Task: estimate the r2SCAN meta-GGA result for the (012) surface plane of MoCoSi (Pnma).
Answer: work function Φ 4.47 eV

Task: estimate the derived from the RPA on formation and cohesion (on r²SCAN's orbitals) result for PbSnO4 (Cmmm).
Answer: E_form(RPA) normalised by the number of O atoms -2.15 eV

Task: estimate the r²SCAN+rVV10 result for Rb2AsS3 (C2/m).
Answer: average volume per atom 33.4 Å^3/atom

Q: What does AFQMC on cohesion (against r²SCAN) give for CaMgF4 (C2/c)?
A: The change in cohesive energy on going from DFT to auxiliary-field QMC is -0.07 eV/atom.

Task: estimate the r2SCAN meta-GGA result for the (013) surface plane of MnPd2 (Pnma).
Answer: surface formation energy 1.57 J m-2

Task: estimate the HSE06 hybrid DFT result for CaBePH (P3m1).
Answer: calculated smallest direct band-gap energy E_g,dir 3.07 eV

Q: What does r²SCAN+U give for K3NaFe2O8 (P-3m1)?
A: The net magnetic moment μ is 0.00 Bohr magnetons per atom.

Task: estimate the HSE06 hybrid DFT result for cesium magnesium bromide (CsMgBr3) (P6_3/mmc).
Answer: calculated bandgap 5.47 eV

Task: estimate the r2SCAN meta-GGA result for magnesium phosphide (Mg3P2) (Ia-3).
Answer: ΔE_f -0.82 eV/atom
Experimentally, it has a formation enthalpy of -464.6 kJ/mol (298 K, relative to white phosphorus).

Task: estimate the HSE06 hybrid DFT result for Ag2GeS3 (Cmc21).
Answer: calculated bandgap 1.65 eV
When Ag2GeS3 (Cmc21) is measured, the optical gap is 2.04 eV (extrapolated as for an indirect gap, at an unstated temperature, by diffuse reflectance, on a polycrystalline sample).

Task: estimate the r2SCAN meta-GGA result for the (01-12) surface plane of MnFeGe (P-3m1).
Answer: work function Φ 4.37 eV

Q: What does r²SCAN+U give for CuZnMo2O8 (P1)?
A: The G-modulus is 22 GPa and the modulus of elasticity is 59 GPa.